compound	space group	case	method	remark	result	lab value
Ti$_2$Co$_3$Si (titanium cobalt silicide)	P6$_3$/mmc	-	r2SCAN	-	root-mean-square Fermi velocity 2.25 10⁵ m/s; plasma frequency along a 2.77 eV; plasma frequency along b 2.77 eV; plasma frequency along c 3.92 eV	-
Nb$_3$TeBrCl$_6$	P3m1	-	r2SCAN+rVV10	-	density 4.20 g/cm³; energy above competing phases 7 meV/atom; cohesive energy 4.40 eV/atom	-
YbNiGe (ytterbium nickel germanide)	Pnma	-	r2SCAN	-	net moment 0.00 μB per atom	-
Ba3SrZrW3O6N6	Cc	-	r2SCAN+rVV10	-	shear modulus 64 GPa; Young's modulus 165 GPa	-
HfZrAg2	P4mm	-	r2SCAN	-	bulk modulus 121 GPa	-
Mg$_3$BeAl$_4$Si$_4$C$_9$	Cmcm	-	r2SCAN	-	density 3.09 g/cm³; energy above competing phases 60 meV/atom; cohesive energy 5.43 eV/atom	-
BaHgO2	P63/mcm	-	HSE06	-	volume 21.9 Å³ per atom	BaHgO2 (P6322): volume 20.59 Å³/atom (diffraction)
V-W-Pb compound VW$_{12}$Pb	I4/mmm	-	r2SCAN	-	density 17.47 g/cm³; energy above competing phases 65 meV/atom; cohesive energy 7.33 eV/atom; states at Fermi level 0.41 per eV per atom	-
Sr4Cd2As2Se3	P-3m1	(01-14) surface	r2SCAN+rVV10	-	surface energy 0.63 J/m²	-
MgScReN4	Imma	-	r2SCAN	-	net moment 0.00 μB per atom	-
NaCaPr6Ni16In16	C2/m	-	PBEsol	-	shear modulus 26 GPa; Young's modulus 72 GPa	-
Sc$_2$Ta$_3$Hg$_2$C$_4$ (scandium tantalum mercury carbide)	P-3m1	(0001) surface	the study of adsorption in HSE06 (starting from r2SCAN's structures)	-	adsorption energy of O by HSE06 1.82 eV	-
Ti$_5$Ru$_{10}$Sn$_2$Si$_3$ (titanium ruthenium tin silicide)	C2/m	-	HSE06	-	calculated least direct gap 0.96 eV; calculated band gap with spin-orbit coupling 0.76 eV	-
HfZrGe$_2$O$_8$	I-4	-	PBEsol	-	energy of formation -2.65 eV per atom	-
NaZnAs (sodium zinc arsenide)	P4/nmm	-	HSE06	-	volume 20.5 Å³ per atom	-
Li$_6$TlSn$_8$Br$_{24}$ (lithium thallium tin bromide)	C2	-	HSEsol	-	calculated least direct gap 1.81 eV; calculated band gap with spin-orbit coupling 1.79 eV; density 4.18 g/cm³; energy above competing phases 51 meV/atom	-
Zn$_4$Sb$_2$Te$_3$	P222$_1$	-	r2SCAN+rVV10	-	volume 29.6 Å³ per atom	-
Tl$_3$In$_3$WO$_{12}$ (thallium indium tungsten oxide)	R3	-	r2SCAN	-	density 9.02 g/cm³; energy above competing phases 7 meV/atom; cohesive energy 4.42 eV/atom	-
La$_{17}$GdO$_{24}$ICl$_5$	P1	-	r2SCAN	the magnetic order is undecided	largest atomic moment 6.90 μB; magnetisation 0.08 T; lead of parallel spins over the best other order 0.0 meV per magnetic atom	-
Mg2WMoN4	Pm	-	r2SCAN	-	volume 10.0 Å³ per atom	-
Ta2N3	P-4m2	-	r2SCAN	-	bulk modulus 357 GPa	Ta2N3 (Pnma): bulk modulus 319 GPa (powder, experimental bulk modulus from cited work)
KSn2Ge3	R-3m	-	r2SCAN	-	volume 30.9 Å³ per atom	-
AuVO$_3$ (gold vanadium oxide)	Pbcm	-	r2SCAN	-	bulk modulus 14 GPa	-
Ni$_4$(NO$_2$)(NO$_3$)$_7$	P1	(01-1) surface	r2SCAN+U+rVV10	-	surface energy 0.37 J/m²	-
Hf$_2$TaSi$_2$ (hafnium tantalum silicide)	P4/mbm	(111) surface	PBEsol	-	surface energy 2.55 J/m²	-
Ti16Os16Ir16Ga15Ge	I-42m	-	r2SCAN	-	shear modulus 120 GPa; Young's modulus 313 GPa	-
La2O3	R-3c	(01-12) surface	r2SCAN	on (01−12), next to La and O	barrier to splitting gaseous H2 in r2SCAN 0.19 eV; barrier to splitting adsorbed H2 in r2SCAN 0.32 eV; transition-state energy for splitting H2 in r2SCAN 0.19 eV; energy of H2's fragments side by side in r2SCAN -0.16 eV	-
Au4Ge3P5	Pc	(100) surface	RPBE	-	adsorption energy of H by RPBE -0.32 eV; adsorption energy of Cl by RPBE -0.99 eV; adsorption energy of H less that of Cl by RPBE 0.67 eV	-
C$_3$AsN$_3$F$_8$	C2/c	(021) surface	r2SCAN+rVV10	-	surface energy 0.15 J/m²	-
NbO(AsO$_4$)	Pna2$_1$	-	DD-r2SCANH with spin-orbit coupling	-	excess of the least direct gap over the band gap by DD-r2SCANH 0.03 eV	-
Zr$_2$GeSeS$_4$	P3m1	-	HSE06	-	volume 26.7 Å³ per atom	-
hafnium nitride iodide	Pmmn	-	optB86b-vdW	-	volume 23.8 Å³ per atom	-